Computed values

## Ni2SnCuIn2 (space group No. 187)
r²SCAN+rVV10 results
E_f: 0.41 eV/atom

## MnAuAg (space group No. 107)
PBEsol results
unit-cell parameter a: 3.321 Å
c-axis lattice parameter: 8.667 Å
calculated density: 12.50 g/cc
mean nearest-neighbour distance: 2.726 Å

## Sn2H2Cl4 (space group No. 14), at 0.5 GPa
r²SCAN+rVV10 results
harmonic average of the effective mass of holes over crystal directions: 1.904 m_e

## MgZn2O3 (space group No. 156)
optB88-vdW results
calculated lowest direct band-gap energy E_dir: 1.242 eV
experiment: MgZn2O3 (alloy, P63mc): band gap 3.99 eV (film, optical transmission)